DFT results

At the r²SCAN level, the (10-10) surface of Pd6Ge2S [P-62m] (12.0 Å film) shows an average nearest-neighbor distance ⟨dNN⟩ of 2.471 Å, a slab thickness d between the centres of the outermost atoms of 10.11 Å and a shortest nearest-neighbor distance of 2.404 Å.
At the GGA-PBEsol level, Fe5Mn3Nb8 [No. 221] shows a polycrystalline transverse sound velocity of 2.780 km/s and a Debye temperature from elastic wave velocities of 387.7 K.
According to HSE, the (100) face of PbMgSe2 [No. 12] (4.0 Å thin film) has an electron affinity χ of 2.4 eV.
According to optB88-vdW, a neutral Pt vacancy in MgPt4PdSb [P4/mmm] (28-atom cell) has an electronic density of states near the Fermi level (within about 0.4 eV) of 0.451 states/eV per atom.
At the sX-LDA level, the (11-20) face of Zn3Be2Se5 [No. 160] (5.8 Å thin film) shows an electron affinity χ of 3.9 eV.
According to PBEsol+SOC, the (11-20) face of CuNdSi [No. 194] (4.1 Å thin film) has a net magnetization of 1.1 μ_B/atom.
According to WC, Ge incorporated on the N sublattice (Ge(N)) (next to 1 Al and 3 Ga) in AlGa5N4P2 [No. 143] (on 1 of 12 sublattice sites) (remark: doubtful) has a net spin magnetic moment per cell of 0.395 μB and a max. atomic spin moment ms of 0.041 μB.
According to HSE, a neutral O vacancy (site 3 of 3) in Mg3Zn4O7 [R3] (28-atom cell) has a theoretical largest energy gap near the Fermi level of 3.234 eV and a theoretical E_LUMO − E_HOMO of 3.234 eV.
At the LDA level, Ga incorporated on the Zn sublattice (Ga(Zn)) in ZnAg2I4 [No. 31] (on 1 of 4 sublattice sites) (remark: doubtful: it includes the strain energy of another functional's geometry) shows a substitution energy E_sub of 1.1 eV.
According to r²SCAN, P substituting for S (next to 2 Cr and 1 Sb) in CrSbS3 [Pnma] (1 in 24) has a theoretical largest energy gap near the Fermi level of 0.911 eV and a theoretical E_LUMO − E_HOMO of 0.000 eV. Experimentally, undoped CrSbS3 (Pnma) has a band gap of 0.9 eV (resistivity against temperature).
According to HSE12s, the (10-11) face of Mn2PbCl6 [No. 162] (12.4 Å thin film) has a net magnetization of 1.1 μ_B/atom.
According to HSE, the (110) face of Al2VTi [No. 123] (9.6 Å thin film) has a work function Φ of 4.1 eV.